monoclinic Cd3ZnSe3Te (Cm, #8), under 4.5 GPa by r²SCAN → atomic volume 27 Å³ per atom
tetragonal MgLa2 (P4/mmm, #123) by r2SCAN+D3(BJ) → atomic volume 33 Å³ per atom
monoclinic YWN3 (Pm, #6), (001) in-plane biaxial strain of +2.4% by r²SCAN → atomic volume 16 Å³ per atom
monoclinic P2S (C2/m, #12) by HSE06+D3(BJ) → atomic volume 20 Å³ per atom
CaZr2Ag2 (I4/mmm) by r2SCAN+SOC → atomic volume 24 Å³ per atom
tetragonal MoPt3 (I4/mmm, #139) by r²SCAN → atomic volume 15 Å³ per atom
monoclinic La3Y3Bi3Te2Se (Cm, #8), under 4 GPa by vdW-DF-cx → atomic volume 29 Å³ per atom
tetragonal BeMgSn2P4 (I-42m, #121) by rVV10 → atomic volume 23 Å³ per atom
CaMgS2 (P4/mmm), +1.2% biaxial strain in the (001) plane by LDA → atomic volume 20 Å³ per atom
CoN (F-43m), at 12 GPa by r²SCAN → atomic volume 9 Å³ per atom
SrPdCu4 (F-43m) by r²SCAN → atomic volume 15 Å³ per atom
monoclinic SnFBr (C2/m, #12), under 8 GPa by vdW-DF → atomic volume 20 Å³ per atom
monoclinic In5P2As3 (Cm, #8), under 1.5 GPa by GFN1-xTB (tight binding) → atomic volume 27 Å³ per atom
hexagonal zirconium mononitride (P-62m, #189) by r2SCAN-L → atomic volume 13 Å³ per atom; vs measured: ZrN (Fm-3m): volume 11.99 Å³/atom (diffraction)
tetragonal Cd2SSe (I-42d, #122) by PBEsol → atomic volume 26 Å³ per atom
rhombohedral NiZn5 (R32, #155) by r²SCAN → atomic volume 13 Å³ per atom